* C₄HfTi₃ [Cmmm, orthorhombic]: GFN1-xTB (tight binding) atomic volume 10.3 A^3/atom
* Ag₂Cd₂K₂S₃Se [P1, triclinic]: GGA-PBEsol atomic volume 26.1 A^3/atom
* Mg₃PdZn₂ [P4/mmm, tetragonal]: r²SCAN atomic volume 16.7 A^3/atom
* CuFe₃ [I4/mmm, tetragonal]: r²SCAN+rVV10 atomic volume 11.8 A^3/atom
* BiLiRb₂ [Cmcm, orthorhombic], +1% (001) biaxial strain: r²SCAN atomic volume 42.1 A^3/atom
* CuInNSc₂ [P4/mmm, tetragonal]: GGA-PBEsol atomic volume 15.6 A^3/atom
* Br₄Cs₃Rb [Cmmm, orthorhombic]: r²SCAN atomic volume 47.1 A^3/atom
* 1T-Se₂Ti: HSE06+D3(BJ) atomic volume 20.2 A^3/atom [experiment: volume = 21.80 Å³/atom (diffraction)]
* Nb₃Se₂Te₄ [P3m1, trigonal], under 2 GPa pressure: r²SCAN+rVV10+SOC atomic volume 24.9 A^3/atom
* BrPSr₂ [I4₁/amd, tetragonal]: HSE atomic volume 31.7 A^3/atom
* Sr2CdAsSb [Cmc21]: GGA-PBEsol atomic volume 30.3 A^3/atom
* Ir₄Nb [I4/m, tetragonal]: LDA atomic volume 14.4 A^3/atom
* CdSnPAs [I212121], -1% biaxial strain in the (100) plane: r²SCAN+D3(BJ)-ATM atomic volume 26.3 A^3/atom
* BBaCuSe₃ [C2/m, monoclinic], under 2 GPa pressure: MACE-MPA-0 (machine-learned potential) atomic volume 24.2 A^3/atom
* Mo₃NbTaW [Cmm2, orthorhombic]: PET-MAD-S 1.6 (machine-learned potential) atomic volume 16.5 A^3/atom
* GaSiTi [Cmcm, orthorhombic]: r²SCAN+SOC atomic volume 14.9 A^3/atom